Simulation summary

Crystal & Symmetry & experiment & Method & Mean atomic volume [Å³/atom] \\
\hline
Gd$_8$Sc$_8$W$_7$TeO$_{48}$ & P1 & - & r2SCAN & 12 \\
Te$_3$Se$_3$ & Cm & - & r2SCAN+rVV10 & 35 \\
Ni$_4$Zn$_3$Al & Im$\bar{3}$m & - & r2SCAN & 12 \\
α-tin monoxide & P4/nmm & volume 17.48 Å³/atom (diffraction) & HSE06+D3 & 16 \\
ZrPd$_2$ & I4/mmm & - & r2SCAN & 17 \\
Zr$_4$P$_3$Te$_2$ & P$\bar{3}$m1 & - & r2SCAN+D4 & 22 \\
Pt$_2$InSbSe$_2$ & P2$_1$ & - & r2SCAN & 21 \\
Li3NbO4 & I-43m & volume 9.30 Å³/atom (295 K, diffraction) & r2SCAN & 9 \\
LiY6Al3Se14 & P3 & - & r2SCAN+rVV10 & 23 \\
LiNiO$_2$ (lithium nickel oxide) & I$\bar{4}$m2 & - & r2SCAN+U & 8 \\
HfNiSi & F-43m & - & r2SCAN & 16 \\
Cr3N2 & I4/mmm & - & r2SCAN & 10 \\